First-principles data

tetragonal ZnBa₂N₂ (space group I4/mmm), (100)-plane biaxial strain: -1% / MACE-MPA-0 (machine-learned potential) (remark: without LO-TO splitting) / highest phonon wavenumber at q = 0 (without LO–TO splitting) 652 1/cm
tetragonal PbHfSr₂O₆ (space group I4/m) / SevenNet-l3i5 (machine-learned potential) (remark: without LO-TO splitting) / highest phonon wavenumber at q = 0 (without LO–TO splitting) 729 1/cm
hcp silver (space group P6₃/mmc), (0001)-plane biaxial strain: +1.5% / GFN1-xTB (tight binding) (remark: without LO-TO splitting) / highest phonon wavenumber at q = 0 (without LO–TO splitting) 168 1/cm
tetragonal PdPt₂Fe (space group P4/mmm), fixed FePt₂Ni cell / EAM (force field) (remark: without LO-TO splitting) / highest phonon wavenumber at q = 0 (without LO–TO splitting) 252 1/cm
cubic SrTiO3 (space group Pm-3m) / DFT (PBEsol) (remark: without LO-TO splitting) / highest phonon wavenumber at q = 0 (without LO–TO splitting) 533 1/cm; vs measured: highest zone-centre phonon = 546.1 cm⁻¹ (cubic perovskite, single crystal, 300 K, FTIR reflectivity)
half-Heusler SnCoNb, (001)-plane biaxial strain: -1.5% / DFT (PBEsol) (remark: without LO-TO splitting) / highest phonon wavenumber at q = 0 (without LO–TO splitting) 269 1/cm
3C-silicon carbide (space group F4̄3m) / Vashishta (force field) (remark: without LO-TO splitting) / highest phonon wavenumber at q = 0 (without LO–TO splitting) 892 1/cm; vs measured: highest zone-centre phonon = 797.5 cm⁻¹ (3C (zinc blende), 292 K, FTIR reflectance)
trigonal Al₂NP (space group P3m1) / PET-OMat-S (machine-learned potential) (remark: without LO-TO splitting) / highest phonon wavenumber at q = 0 (without LO–TO splitting) 626 1/cm
monoclinic Br₂Cl₃F₃ (space group Cm) / PBE+D3(BJ) (remark: without LO-TO splitting) / highest phonon wavenumber at q = 0 (without LO–TO splitting) 528 1/cm
tetragonal BiSnSbSe₄ (space group I4̄m2) / PET-OMAD-S (machine-learned potential) (remark: without LO-TO splitting) / highest phonon wavenumber at q = 0 (without LO–TO splitting) 137 1/cm
orthorhombic GeSb₂S₂Te₂ (space group Imm2) / PET-OMat-S (machine-learned potential) (remark: without LO-TO splitting) / highest phonon wavenumber at q = 0 (without LO–TO splitting) 313 1/cm
alpha-GeTe (space group R3m) / DFT-LDA (remark: without LO-TO splitting) / highest phonon wavenumber at q = 0 (without LO–TO splitting) 125 1/cm; vs measured: highest zone-centre phonon = 122 cm⁻¹ (rhombohedral, A1 mode, Raman)
carbon (C), nanosheet / SCC-DFTB+LJ (tight binding) (remark: without LO-TO splitting) / highest phonon wavenumber at q = 0 (without LO–TO splitting) 1779 1/cm
Be4TeSe3 (space group P-43m) / DFT (PBEsol) (remark: without LO-TO splitting) / highest phonon wavenumber at q = 0 (without LO–TO splitting) 615 1/cm
InBP2 (space group P-4m2) / DFT-LDA (remark: without LO-TO splitting) / highest phonon wavenumber at q = 0 (without LO–TO splitting) 651 1/cm
rhombohedral SnPbLa₂O₆ (space group R3̄) / DFT (PBE) (remark: without LO-TO splitting) / highest phonon wavenumber at q = 0 (without LO–TO splitting) 565 1/cm
tetragonal IrNa₄O₄ (space group I4/m), under 5 GPa / PET-OMAD-S (machine-learned potential) (remark: without LO-TO splitting) / highest phonon wavenumber at q = 0 (without LO–TO splitting) 720 1/cm
ZrSiO4 (space group F-43m), -0.5% biaxial strain in the (110) plane / r2SCAN meta-GGA (remark: without LO-TO splitting) / highest phonon wavenumber at q = 0 (without LO–TO splitting) 1073 1/cm; vs measured: unstrained ZrSiO4 (zircon, tetragonal, I41/amd): highest zone-centre phonon = 1008 cm⁻¹ (Raman spectroscopy)
rhombohedral ordered SnSe₀.₅Te₀.₅ (space group R3̄m), under 6 GPa / DFT (PBEsol) (remark: without LO-TO splitting) / highest phonon wavenumber at q = 0 (without LO–TO splitting) 143 1/cm
tetragonal TiBiKO₄ (space group P4/nmm) / AM05 (remark: without LO-TO splitting) / highest phonon wavenumber at q = 0 (without LO–TO splitting) 861 1/cm
cubic SnAuYMg (space group F4̄3m) / PET-OMat-S (machine-learned potential) (remark: without LO-TO splitting) / highest phonon wavenumber at q = 0 (without LO–TO splitting) 180 1/cm
tetrataenite (FeNi), under 1.5 GPa / MACE-MPA-0 (machine-learned potential) (remark: without LO-TO splitting) / highest phonon wavenumber at q = 0 (without LO–TO splitting) 256 1/cm
NaAg4Cl5 (space group C2/m) / PET-MAD-S 1.6 (machine-learned potential) (remark: without LO-TO splitting) / highest phonon wavenumber at q = 0 (without LO–TO splitting) 196 1/cm
2H-CuScO2 (space group P63/mmc) / DFT (PBEsol) (remark: without LO-TO splitting) / highest phonon wavenumber at q = 0 (without LO–TO splitting) 740 1/cm
hcp aluminum (space group P6₃/mmc), (0001)-plane biaxial strain: +0.5% / DFT (PBEsol) (remark: without LO-TO splitting) / highest phonon wavenumber at q = 0 (without LO–TO splitting) 309 1/cm
aluminum arsenide (AlAs), shear strain of +1.5% between the [001] and [110] directions / DFT (PBE) (remark: without LO-TO splitting) / highest phonon wavenumber at q = 0 (without LO–TO splitting) 348 1/cm; vs measured: unstrained AlAs (zinc blende, F-43m): highest zone-centre phonon = 363 cm⁻¹ (Raman)
orthorhombic ordered Si₀.₅Sn₀.₅ (space group Pmma) / GFN1-xTB (tight binding) (remark: without LO-TO splitting) / highest phonon wavenumber at q = 0 (without LO–TO splitting) 460 1/cm
hexagonal W₆CaO₁₈ (space group P6/mmm) / PET-MAD-S 1.6 (machine-learned potential) (remark: without LO-TO splitting) / highest phonon wavenumber at q = 0 (without LO–TO splitting) 941 1/cm
CdI2-type hafnium disulfide, shear strain of +1.5% between the [11̄00] and [0001] directions / PBE+D3(BJ) (remark: without LO-TO splitting) / highest phonon wavenumber at q = 0 (without LO–TO splitting) 333 1/cm; vs measured: unstrained HfS2 (P-3m1): highest zone-centre phonon = 336 cm⁻¹ (single crystal, Raman scattering)
rhombohedral CuCo (space group R3̄m) / MACE-MPA-0 (machine-learned potential) (remark: without LO-TO splitting) / highest phonon wavenumber at q = 0 (without LO–TO splitting) 251 1/cm
orthorhombic ordered Ge₀.₂₅Si₀.₇₅ (space group Pmc2₁), shear strain of +2.25% between the [001] and [100] directions / r2SCAN meta-GGA (remark: without LO-TO splitting) / highest phonon wavenumber at q = 0 (without LO–TO splitting) 496 1/cm; vs measured: Ge0.25Si0.75 (diamond-type random alloy, Fd-3m): highest zone-centre phonon = 502 cm⁻¹ (film, 300 K, Raman scattering)
tetragonal Bi₂GaTl (space group P4/mmm) / PET-MAD-S 1.6 (machine-learned potential) (remark: doubtful: it relaxed to a cell whose proportions differ from the given one's by over 8%; without LO-TO splitting) / highest phonon wavenumber at q = 0 (without LO–TO splitting) 111 1/cm